Simulation summary

1. rhombohedral MgZr₂C (R3m, No. 160): HSEsol calculated bandgap energy 0.00 eV
2. γ-N, under 2 GPa pressure: v2-sregTM calculated bandgap energy 6.38 eV [measured: N2 (Pa-3): optical gap 8.5 eV (film, 6 K, VUV absorption)]
3. orthorhombic ordered Al₀.₆In₀.₄As (Imm2, No. 44): PBE0 calculated bandgap energy 2.33 eV
4. orthorhombic ScGaAl₂N₄ (Pmm2, No. 25), (001)-plane biaxial strain: +1%: r2SCAN+rVV10 calculated bandgap energy 3.06 eV
5. hexagonal W₄Ni₃ (P6/mmm, No. 191): HSE06 hybrid DFT calculated bandgap energy 0.00 eV
6. Pt2CuGa (Fmmm): vdW-DF3-opt2 calculated bandgap energy 0.00 eV
7. trigonal Sr₃Hf₂PbO₉ (P3̄m1, No. 164), in the unit cell of Ba₃Hf₂PbO₉: GGA-PBEsol calculated bandgap energy 2.77 eV
8. hexagonal Ru₂Pt (P6̄2m, No. 189): HISS calculated bandgap energy 0.00 eV
9. hexagonal RbBrF₂ (P6₃/mmc, No. 194), (0001)-plane biaxial strain: +1%: HSE06 hybrid DFT calculated bandgap energy 4.66 eV
10. trigonal BaMgPd₂Zn₂ (P3̄m1, No. 164), (112̄0)-plane biaxial strain: -0.5%: HSE06 hybrid DFT calculated bandgap energy 0.00 eV
11. Nb4Ta3Mo2 (P-3m1): HISS+SOC calculated bandgap energy 0.00 eV
12. cubic NaSr₄B₃N₆ (Im3̄m, No. 229), in the unit cell of NaBa₄B₃N₆: rVV10 calculated bandgap energy 1.40 eV
13. tetragonal LiAlO₂ (I4̄2d, No. 122), in the unit cell of LiGaO₂: r2SCAN+D3(BJ) calculated bandgap energy 5.57 eV
14. monoclinic WMoN (P2/m, No. 10): PBEsol+DMFT calculated bandgap energy 0.00 eV
15. cubic Mg₂Si (Fm3̄m, No. 225): DFT-LDA (remark: doubtful: the gap is so narrow that the bands may be crossed or inverted) calculated bandgap energy 0.11 eV [measured: band gap 0.77 eV (cubic)]
16. tetragonal HfNbRh₆ (P4/mmm, No. 123): HISS+SOC calculated bandgap energy 0.00 eV
17. ZrZnCu4 (F-43m): OFR2 calculated bandgap energy 0.00 eV
18. double perovskite NaBa₂O₆I: r2SCANh+SOC calculated bandgap energy 4.32 eV
19. Sn2OFBr (Cmme), +3.6% shear strain between [010] and [001]: rVV10 calculated bandgap energy 1.57 eV
20. tetragonal Mg₂AgAlTe₄ (I4̄2m, No. 121): r2SCAN+rVV10 calculated bandgap energy 2.30 eV
21. tetragonal ZnAlBSe₄ (I4̄, No. 82): r2SCAN+D4 calculated bandgap energy 2.82 eV
22. RuAl4 (P-6m2): WC calculated bandgap energy 0.00 eV
23. orthorhombic Ti₃GeO₈ (C222, No. 21): r2SCAN meta-GGA calculated bandgap energy 2.79 eV
24. Li7TaO6 (R3), -2.25% biaxial strain in the (11-20) plane: DD-RSH-CAM calculated bandgap energy 8.06 eV